Simulation summary

When a neutral As-on-Se antisite in LiSeAsS (Pm) (48-atom cell) is calculated with PBEsol+D3(BJ), the theoretical largest energy gap near the Fermi level is 0.406 eV and the theoretical E_gap (HOMO-LUMO) is 0.000 eV.
When S5 Se1 Zn6 (No. 8) is calculated with r²SCAN, the theoretical largest energy gap near the Fermi level is 2.172 eV and the theoretical E_gap (HOMO-LUMO) is 2.172 eV.
We ran HSE on Na at the Ga position in wolframite-type GaTaO4 (No. 13) (1 out of 4) and found that its theoretical largest energy gap near the Fermi level is 3.531 eV, its theoretical E_gap (HOMO-LUMO) is 0.217 eV, its net magnetic moment of the simulation cell (spin only) is 2 μB and its max. atomic spin moment ms is 0.457 μB. Experimentally, undoped GaTaO4 (P2/c) has a band gap of 4.61 eV (powder, diffuse reflectance).
When a neutral vacant Ga site (site 3 of 6) in As4 Ga6 In1 P3 (No. 1) (supercell size: 28 atoms) is calculated with HSE, the theoretical largest energy gap near the Fermi level is 1.260 eV and the theoretical E_gap (HOMO-LUMO) is 0.000 eV.
We ran r2SCAN+D3(BJ) on Sn at the Si position in S2 Si1 (No. 14) (1 out of 12) and found that its theoretical largest energy gap near the Fermi level is 3.074 eV and its theoretical E_gap (HOMO-LUMO) is 3.074 eV.
When a neutral vacant Te site (site 3 of 9) in Bi1 In3 Sb2 Te9 (No. 1) (supercell size: 30 atoms) is calculated with HSE06+D3(BJ), the theoretical largest energy gap near the Fermi level is 0.357 eV and the theoretical E_gap (HOMO-LUMO) is 0.000 eV.
We ran HSE on As at the N position (site 3 of 7) in In3 N7 Sc4 (No. 44) (1 out of 14) and found that its theoretical largest energy gap near the Fermi level is 1.284 eV and its theoretical E_gap (HOMO-LUMO) is 1.284 eV.
We ran HSE on a neutral Ge vacancy in Sn2GeSiO8 (P2/m) (48-atom cell) and found that its theoretical largest energy gap near the Fermi level is 2.003 eV, its net magnetic moment of the simulation cell (spin only) is 4 μB and its max. atomic spin moment ms is 0.698 μB.
We ran r2SCAN+D3(BJ)-ATM on Sn3O4 (P21/c) and found that its theoretical largest energy gap near the Fermi level is 2.189 eV and its theoretical E_gap (HOMO-LUMO) is 2.189 eV. In the lab, Sn3O4 (P21/c) shows a band gap of 2.46 eV (powder, nanostructure, UV-vis diffuse reflectance).
When Hg at the Cd position in Cd1 Mg1 S6 Zn4 (No. 146) (1 out of 4) is calculated with HISS, the theoretical largest energy gap near the Fermi level is 3.710 eV and the theoretical E_gap (HOMO-LUMO) is 3.710 eV.
When As3 Cd6 P9 Si5 Sn1 (No. 1) (pair in the far arrangement) is calculated with HISS, the theoretical largest energy gap near the Fermi level is 2.193 eV and the theoretical E_gap (HOMO-LUMO) is 2.193 eV.
When Te at the S position (site 2 of 3) in ordered Ga0.75Al0.25Se0.625S0.375 (No. 156) (1 out of 9) is calculated with r²SCAN, the theoretical largest energy gap near the Fermi level is 1.353 eV and the theoretical E_gap (HOMO-LUMO) is 1.353 eV.